First-principles data

In experiments on FePt3 (disordered fcc, Fm-3m), the saturation moment per atom is 1 μB (disordered by cold working, low temperature). When L12 FePt$_{3}$ [Pm$\bar{3}$m] is calculated with revPBE+D3 (remark: in its own antiferromagnetic order), the net spin moment is 0.00 μB/atom.

In experiments on BaNd2CuO5 (P4/mbm), the volume is 14.52 Å³/atom (diffraction). We ran r²SCAN+D4 on BaNd$_{2}$CuO$_{5}$ [P4/mbm] and found that its V/N is 14.5 Å³/atom.

When Cd2SiO4 (Fddd) is measured, the bulk modulus is 119.5 GPa (by diffraction, on a single crystal). We ran LAK, Reuss's bound, as under hydrostatic pressure on thenardite-type Cd$_{2}$SiO$_{4}$ and found that its bulk modulus B$_{0}$ is 120 GPa.

When Fe$_{2}$B$_{2}$O$_{5}$ [P$\bar{1}$] is calculated with r²SCAN+U, the V/N is 10.1 Å³/atom.

When Na$_{2}$Ti$_{3}$O$_{7}$ [P2$_{1}$/m] is calculated with HSE (remark: the highest polar mode's), the Γ-point TO mode frequency is 934 1/cm.

We ran optB86b-vdW on spinel CdFe$_{2}$O$_{4}$ and found that its V/N is 11.8 Å³/atom.

When awaruite (FeNi$_{3}$) is calculated with r²SCAN0, the heat of formation is -0.24 eV/atom.

Experiment gives Zr3Al (Pm-3m) a volume of 21.18 Å³/atom (diffraction). When Zr3Al [Pm-3m] is calculated with HSEsol, the V/N is 20.4 Å³/atom.